DFT results

| formula | space group | case | functional | remark | result | measured |
|---|---|---|---|---|---|---|
| SnSiO4 | P21 | - | r²SCAN | - | CBM effective mass 0.60 m_e | - |
| NbV2In | Ama2 | (001)-plane biaxial strain: +0.75% | GGA-PBE | - | volume 16.8 A^3/atom | - |
| AlCu | P4/mmm | -1.5% [110] uniaxial strain | PET-OMat-S (machine-learned potential) | - | volume 13.3 A^3/atom | unstrained AlCu (C2/m): volume 14.03 Å³/atom (diffraction) |
| antifluorite Mg2Ge | Fm-3m | - | GGA-PBE | - | VRH shear modulus G 41.90 GPa; Hill-averaged Young's modulus 98.28 GPa; single-crystal elastic constant C11 107.0 GPa; single-crystal elastic constant C12 21.54 GPa; single-crystal elastic constant C44 41.36 GPa | shear modulus 46.8 GPa (Voigt average from measured stiffnesses), C11 117.9 GPa (sound velocities), C12 23 GPa, C44 46.5 GPa |
| KSrCO3F | P-6m2 | -0.75% [0001] uniaxial strain | GGA-PBEsol | - | computed band-gap energy 4.18 eV | unstrained KSrCO3F (P-6m2): optical gap 6.36 eV (single crystal, UV transmission cut-off wavelength) |
| WMoCo6 | P-6m2 | +3% [11-20] uniaxial strain | r2SCAN+rVV10 | - | net magnetization 0.44 μB/atom | - |
| Pb2ZrSnO6 | Pmm2 | (001)-plane biaxial strain: +0.5% | optB88-vdW | - | CBM effective mass 0.46 m_e | - |
| Co3NiSi8 | C2/m | +0.5% [010] uniaxial strain | GGA-PBEsol | - | volume 12.6 A^3/atom | - |
| WMoSe4 | P-6m2 | - | GW (G₀W₀@PBE) | - | computed lowest direct bandgap 1.867 eV | WMoSe4 (alloy, P63/mmc): smallest direct gap 1.6 eV (80 K, reflectance) |
| InSc3O6 | R-3 | - | r2SCAN+D3(BJ)-ATM | - | volume 11.9 A^3/atom | - |
| BiAlO3 | R3m | -2.4% biaxial strain in the (0001) plane | r²SCAN | doubtful | distance from bismuth to the closest atom in its first coordination shell 2.277 angstrom; largest Bi–ligand distance in the first coordination shell 2.277 angstrom | - |
| Pb2TiVS6 | Pmm2 | (001)-plane biaxial strain: -0.8% | LDA | - | D(E_F) 0.342 states/eV per atom; spin polarization near the Fermi level 75.19 %; maximum atom-resolved spin moment 0.684 μ_B; total energy per atom referenced to zero strain 0.348 meV/atom; half-trace of the in-plane stress tensor (compression negative) -0.265 GPa | - |
| Hf2ZrO6 | P-3m1 | - | GGA-PBEsol | - | reciprocal of the direction-averaged inverse hole effective mass 0.706 m_e | - |
| δ-MoN | P6_3mc | - | MACE-MPA-0 (machine-learned potential) | - | volume 9.9 A^3/atom | volume 10.01 Å³/atom (diffraction) |
| Ca3FeAl2Si3 | P6_3/mmc | - | GGA-PBE | - | volume 21.6 A^3/atom | - |
| cubic double perovskite Sr2ZnWO6 | - | - | r²SCAN | - | formation enthalpy -2.72 eV atom⁻¹ | - |
| Cs2CuNbSe4 | Fddd | +4.5% uniaxial strain along [001] | GGA-PBEsol | - | lattice parameter along the a axis 5.722 angstrom; unit cell dimension b 14.22 angstrom; unit-cell parameter c 26.30 angstrom; density ρ 4.582 g/cc; mean nearest-neighbour distance 2.717 angstrom; distance from selenium to the closest atom in its first coordination shell 2.410 angstrom | Cs2CuNbSe4 (Fddd): a = 5.804, b = 14.486, c = 25.418 Å (293 K, X-ray diffraction, on the paper's own axes) |
| Heusler MnCo2Ge | - | - | PW91 | - | density of states within about 0.2 eV of the Fermi energy 0.332 states/eV per atom; Fermi velocity averaged over the Fermi surface 4.959 10⁵ m/s; spin polarization near the Fermi level 97.49 %; maximum atom-resolved spin moment 2.964 μ_B | ordered moment 3.25 μB (for Mn, XMCD) |
| Sr5Bi3 | P6_3/mcm | +1.5% [11-20] uniaxial strain | PET-OMat-S (machine-learned potential) | - | volume 39.7 A^3/atom | - |
| Cd4ZnO5 | R-3m | (0001)-plane biaxial strain: -0.8% | GGA-PBEsol | doubtful | density of states within about 0.2 eV of the Fermi energy 0.031 states/eV per atom | - |
| HgClI | P-4m2 | - | HSE06@PBE | - | computed lowest direct bandgap 1.669 eV | - |
| Nb2WMoS8 | P-6m2 | +0.5% [11-20] uniaxial strain | rev-vdW-DF2 | - | total energy per atom referenced to zero strain 0.186 meV/atom; uniaxial normal stress (compression negative) 0.898 GPa | - |
| Mn | Im-3m | - | LDA (VWN) | - | net magnetization 0.41 μB/atom | - |
| RuNiAl2 | P4/mmm | - | GGA-PBE | - | formation enthalpy -0.70 eV atom⁻¹ | - |
| NbAlCoNi | Pmmm | - | PET-OMat-S (machine-learned potential) | - | bulk modulus B_0 176 GPa | - |
| MgNb2O6 | Cmmm | - | HSE06@PBE | - | computed band-gap energy 4.19 eV | MgNb2O6 (Pbcn): optical gap 4.2 eV (single crystal, 15 K, optical absorption edge) |
| SbB7N8 | P-6m2 | - | PBE+D3(BJ) | - | density ρ 3.001 g/cc; mean nearest-neighbour distance 1.607 angstrom; lattice parameter along the a axis 2.783 angstrom; unit-cell parameter c 25.53 angstrom; avg. NN distance at the Sb site (3 neighbors) 1.607 angstrom | - |
| TiGePTe2 | - | atomically thin sheet, +2% in-plane biaxial strain | PET-OMat-S (machine-learned potential) | without LO-TO splitting | highest optical phonon frequency at Γ 266 1/cm | - |
| Gd3Ni6Pb2 | Im-3m | - | PBE+U | - | maximum atom-resolved spin moment 6.950 μ_B | - |
| Ti2NbTaSi4 | Pmmm | - | GGA-PBE | - | formation enthalpy -0.40 eV atom⁻¹ | - |
| L12 Pt3In | Pm-3m | - | GGA-PBE | - | lattice parameter along the a axis 4.049 angstrom; density ρ 17.52 g/cc; mean nearest-neighbour distance 2.863 angstrom | a = 3.992 Å (L1_2), density 18.33 g/cm³ (yixunite, given as specific gravity) |
| Sn5Ge5Si2 | Cm | +1.8% shear strain between [100] and [010] | PBE+D3(BJ) | - | density of states within about 0.4 eV of the Fermi energy 0.105 states/eV per atom | - |